Simulation summary

As measured, SrTiO3 (I4/mcm) has a band gap of 3.26 eV (perovskite, single crystal, 3 K, optical absorption). r2SCAN meta-GGA gives tetragonal strontium titanate in I4/mcm a calculated smallest direct gap of 2.374 eV.